DFT results

| Compound | Symmetry | System | Theory | Cell volume per atom [Å³ per atom] | measured |
|---|---|---|---|---|---|
| AgF6MnNa2 | Fm-3m | - | GGA-PBEsol | 14.8 | - |
| AlZr | P-6m2 | - | GGA-PBEsol | 19.4 | - |
| CdPbSSe | R3m | +0.8% biaxial strain in the (0001) plane | CHGNet 0.3.0 (machine-learned potential) | 25.4 | - |
| CdIn2O4Sn | P-3m1 | - | r2SCAN+rVV10 | 16.8 | - |
| C3MoNbTa | P3m1 | - | MACE-MPA-0 (machine-learned potential) | 11.1 | - |
| Al2Th3 | P4/mbm | +3% isotropic strain within the (001) plane | r2SCAN+SOC | 28.2 | - |
| B2 RuSc | Pm-3m | uniaxial strain ε = +3% along [110] | SevenNet-l3i5 (machine-learned potential) | 16.7 | unstrained RuSc (Pm-3m): volume 16.43 Å³/atom (diffraction) |
| MnFe2Ni3 | Pmma | -1.5% uniaxial strain along [001] | MEAM (force field) | 11.5 | - |
| AgNbS3 | R3c | - | MACE-MPA-0 (machine-learned potential) | 20.8 | - |
| Ba2O9SrTi3 | Cmmm | -2% isotropic strain within the (001) plane | r²SCAN | 12.2 | - |
| 3C-CSi | - | - | PBE+D3 | 10.4 | volume 10.35 Å³/atom (diffraction) |
| CMoN2Ta2 | P-6m2 | - | GGA-PBEsol | 10.6 | - |
| α-Sn | - | +0.5% isotropic strain within the (001) plane | GGA-PBE | 37.0 | unstrained Sn (Fd-3m): volume 34.19 Å³/atom (diffraction) |
| AlCu3InO6 | R3m | - | GGA-PBEsol | 11.2 | - |
| CoRhRuTa | Pmmm | - | PET-OMat-S (machine-learned potential) | 13.9 | - |
| CuGe3Te4 | Cmmm | 8 GPa | GGA-PBE | 22.4 | - |
| GeSSeSn | R3m | 4 GPa | GGA-PBEsol | 21.3 | - |
| RuIrCo | P3m1 | -0.75% biaxial strain in the (0001) plane | GGA-PBEsol | 12.6 | - |
| Cd2Pb3Se5 | C2/m | +2% isotropic strain within the (001) plane | r²SCAN | 27.6 | - |
| AlO6Sc2Y | P-6m2 | - | GGA-PBEsol | 12.2 | - |
| L10-ordered GaMn | - | - | LDA | 12.4 | - |
| Al2As4In3P | R3m | - | GGA-PBE | 26.4 | - |
| Sr2GaNbN4 | P4mm | - | PET-OMat-S (machine-learned potential) | 15.5 | - |
| Ag2F5Na3 | R-3m | - | SevenNet-l3i5 (machine-learned potential) | 14.0 | - |